DFT results

At the r2SCAN level, Li₂CrMn₃As₃ (space group No. 15) shows a calculated E_gap of 0.53 eV.

At the PBE level, La₂Au₂Bi (space group No. 127) shows a magnetic moment of 0.00 μ_B/atom.

According to r2SCAN, PdGa (space group Pm-3m) has a density ρ of 10.03 g/cc, a formation energy with respect to competing phases of 96 meV/atom, a cohesive energy E_c of 4.03 eV/atom and a N(E_F) of 0.32 per eV per atom.

According to r²SCANh, Na₃TaS₄ (space group No. 114) has a calculated direct band gap of 3.19 eV and a density ρ of 3.40 g/cc.

According to r²SCAN+U, Ca₂CuMnO₅ (space group No. 47) has a calculated direct band gap of 1.04 eV.

According to GW (G0W0 from r²SCAN), Ba₂MgMoO₆ (space group No. 166) has a calculated E_gap of 4.03 eV. Experiment gives Ba2MgMoO6 (Fm-3m) a band gap of 2.7 eV (powder, diffuse reflectance).

According to PBE, Ba₂LuUO₆ (space group No. 225) has a ΔE_f of -3.23 eV/atom.

At the r²SCAN+rVV10 level, Li₂MnO₂ (space group No. 71) shows a density ρ of 3.46 g/cc, a formation energy with respect to competing phases of 17 meV/atom and a cohesive energy E_c of 4.46 eV/atom.

At the r²SCAN+rVV10 level, Fe₂NCl (space group No. 33) shows a largest local moment of 2.90 μB, a magnetic polarization J of 0.00 T and a lowest energy among non-FM spin configurations, referenced to FM of -395 meV per magnetic atom.

At the r²SCAN+D4 level, Sb₂AsS₂ (space group No. 12) shows an atomic volume of 24.7 A^3/atom. In experiments on it, the volume is 24.04 Å³/atom (diffraction).

According to r²SCAN+U, Fe₅Ti₃O₁₂ (space group No. 1) has a calculated E_gap of 1.05 eV.

According to HSE06, RbAlF₄ (space group No. 189) has a calculated direct band gap of 9.47 eV.